Simulation summary

formula & symmetry & system & theory & remark & result & expt. \\
\hline
Mg3Al2Si3O12 & Ia-3d & - & revTPSS & - & compression modulus 167 GPa & bulk modulus = 173 GPa (pyrope) \\
sulvanite Cu3VS4 & P-43m & - & RPBE & the highest polar mode's & ν$_{TO}$(Γ) 428 1/cm & - \\
dwornikite (NiSO$_{4}$·H$_{2}$O) & - & - & DFT-PBE & in its own antiferromagnetic order & magnetic moment 0.00 μB/atom & - \\
TlAsS2 & P21/c & on the r2SCAN+rVV10 structure & G0W0@r2SCAN, plus r2SCAN's shift by spin-orbit coupling & - & theoretical band gap 2.43 eV & band gap = 1.8 eV (lorandite) \\
SmAlO3 & Pnma & - & DFT (LDA) & - & formation energy -3.69 eV per atom & formation enthalpy = -1790 kJ/mol (perovskite, 298 K) \\
Cs$_{2}$ZnGe$_{3}$S$_{8}$ & P2$_{1}$/c, no. 14 & - & DFT (LDA) & - & formation energy -0.75 eV per atom & - \\
CsCl-type TmCd & Pm$\bar{3}$m, no. 221 & - & DFT (LDA) & - & compressional wave velocity v$_{p}$ 3.40 km/s; transverse speed of sound 1.74 km/s; Debye temperature (Θ$_{D}$) 199 K & - \\
Mg$_{2}$GeSe$_{4}$ & Pnma, no. 62 & - & DFT-HSE06 & - & V/N 24.0 A^3/atom & - \\
rock-salt RbI & Fm-3m & - & rVV10 & - & elastic stiffness constant C$_{33}$ 34.3 GPa; elastic stiffness constant C$_{44}$ 2.4 GPa; elastic stiffness constant C$_{66}$ 2.4 GPa & C44 = 2.81 GPa (single crystal, 240 K) \\
CsVO$_{3}$ & Pbcm, no. 57 & - & RPBE & it relaxed far from the starting structure & V/N 27.0 A^3/atom & volume = 19.11 Å³/atom (diffraction) \\
Ta$_{2}$NiS$_{5}$ & Cmcm, no. 63 & - & r2SCANh & - & theoretical band gap 0.57 eV & band gap = 0.27 eV (orthorhombic layered Cmcm, single crystal, infrared spectroscopy) \\
columbite-type NiNb$_{2}$O$_{6}$ & - & - & RPBE & - & a-axis lattice constant 14.279 Å; unit-cell edge length b 5.822 Å; cell length c 5.089 Å & a = 14.023, b = 5.677, c = 5.018 Å (columbite, orthorhombic, 300 K, Pbcn setting, powder XRD, on the paper's own axes) \\
rock-salt PbTe & - & - & r2SCANh & negative for an imaginary frequency, though too near zero to be told from a real one; without LO-TO splitting & top zone-centre optical mode -15 1/cm & highest zone-centre phonon = 31.69 cm⁻¹ (300 K, zone-centre TO phonon) \\
LiI & Fm$\bar{3}$m, no. 225 & - & DFT-HSE06 & - & compression modulus 20 GPa & bulk modulus = 17.1 GPa (NaCl structure, 298 K, adiabatic) \\
rhombohedral Ni$_{3}$S$_{2}$ & - & - & optB86b-vdW & - & a-axis lattice constant 5.697 Å; cell length c 7.052 Å & a = 5.746, c = 7.134 Å (heazelwoodite, rhombohedral) \\
Nb$_{2}$AlC MAX phase & P6$_{3}$/mmc, no. 194 & - & rev-vdW-DF2 & - & elastic stiffness constant C$_{33}$ 298 GPa; elastic stiffness constant C$_{44}$ 142 GPa; elastic stiffness constant C$_{66}$ 112 GPa & - \\
eitelite Na$_{2}$Mg(CO$_{3}$)$_{2}$ & - & - & DFT-HSE06 & - & formation energy -1.95 eV per atom & - \\
Be$_{4}$B & P4/nmm, no. 129 & - & optB86b-vdW & - & a-axis lattice constant 3.344 Å; cell length c 7.011 Å & a = 3.369, c = 7.05 Å (diffraction) \\
rock-salt NaBr & - & - & vdW-DF2 & - & compression modulus 21 GPa & bulk modulus = 20.7 GPa (adiabatic) \\
Pb$_{3}$Bi(PO$_{4}$)$_{3}$ & Cc, no. 9 & - & r2SCAN0 & - & V/N 14.7 A^3/atom & - \\
perovskite KTaO$_{3}$ & - & - & RPBE & the highest polar mode's & ν$_{TO}$(Γ) 481 1/cm & - \\
galena (PbS) & Fm$\bar{3}$m, no. 225 & - & PET-OMat, harmonic, on a structure that the potential relaxed and DFT didn't & - & ν$_{TO}$(Γ) 43.1 1/cm & zone-centre TO phonon = 67 cm⁻¹ (NaCl type, 77 K) \\
rock-salt EuS & Fm$\bar{3}$m, no. 225 & - & optB88-vdW & - & magnetic moment 3.48 μB/atom & saturation moment per atom = 3.44 μB (rock-salt) \\
Ag7PbP3S12 & P21/c & - & B3LYP & it relaxed far from the starting structure & V/N 24.9 A^3/atom & volume = 21.37 Å³/atom (293 K, diffraction) \\